First-principles data

1. Ruddlesden–Popper Sr3Ti2O7 (I4/mmm), +1.6% biaxial strain in the (001) plane: DFT-PBEsol wavenumber of the lowest-lying optical phonon at the Brillouin zone centre (negative if imaginary) -89.84 1/cm, one-third of the trace of the high-frequency dielectric tensor 5.412, long-wavelength refractive index n∞ averaged over polarisation directions 2.326, birefringence (ne − no) -0.037 [experiment: unstrained Sr3Ti2O7 (I4/mmm): electronic permittivity 4.7 (powder, infrared reflectivity fit)]